Calculated properties

tetragonal YZrAl (space group P4/nmm) / r²SCAN / resistivity times mean free path, ρλ (along c): 20.34 10⁻¹⁶ Ω m²
rock-salt CdS (space group Fm-3m), -1% biaxial strain in the (110) plane / HSE (remark: without LO-TO splitting) / top optical phonon: 149 cm-1; vs measured: CdS (F-43m): highest zone-centre phonon 246 cm⁻¹ (film, 4.1 nm, 100 K, in situ resonant Raman)
rhombohedral gallium(II) sulfide (GaS) (space group R3̄m), sheared by +3.38% between the [11̄00] and [0001] axes / PET-OMat-S+D3(BJ) (machine-learned potential) / energy relative to the unstrained cell: 0.735 meV/atom / shear stress: 0.291 GPa
zinc blende indium(III) phosphide, under biaxial strain of -1.5% in the (110) plane / GGA-PBEsol / energy relative to the unstrained cell: 4.683 meV/atom / mean in-plane stress, positive in tension: -1.966 GPa
SnSi3 (space group Cmcm), -3% biaxial strain in the (001) plane / AM05 / computed band gap: 0.00 eV
tetragonal LaRhAs (space group I4₁md), (001) plane strained biaxially by -2.25%, remaining dimensions unchanged / PET-OMat-S (machine-learned potential) (remark: without LO-TO splitting) / top optical phonon: 250 cm-1
trigonal InGa₅P₃Sb₃ (space group P3m1), fixed InAl₅P₃Sb₃ cell / GGA-PBEsol / lowest optical phonon at the zone centre (negative if imaginary): 26.90 cm⁻¹
CaPdCu4 (space group F-43m), on the lattice of CaPdAg4 / PET-OMAD-S (machine-learned potential) (remark: without LO-TO splitting) / top optical phonon: 148 cm-1
In2TeSeH2 (space group P-6m2) / GGA-PBEsol / energy of formation: 0.14 eV/atom
RbGaIn2Cl6 (space group R3) / mBEEF / computed smallest direct gap: 3.198 eV
monoclinic MnVCo₆Ga₄ (space group C2/m) / GGA-PBEsol / bulk modulus: 208 GPa
rhombohedral ordered In₀.₂Ga₀.₈P₀.₆As₀.₄ (space group R3m), uniaxial strain ∥ [112̄0]: +1.5% / SevenNet-0+D3(BJ) (machine-learned potential) / volume: 22.2 Å³/atom
hexagonal RbAgS (space group P6̄m2) / MS0 / volume: 27.5 Å³/atom
tetragonal RbIr₂As₂ (space group I4/mmm) / HSEsol / volume: 21.9 Å³/atom
Y2Ni2Ga (space group Immm) / HSE / computed band gap: 0.00 eV
rutile-type ZrO2 (space group P42/mnm), at 2 GPa / GGA-PBEsol (remark: without LO-TO splitting) / top optical phonon: 779 cm-1; vs measured: ZrO2 (monoclinic, P21/c) at ambient pressure: highest zone-centre phonon 753 cm⁻¹ (powder, Raman spectroscopy)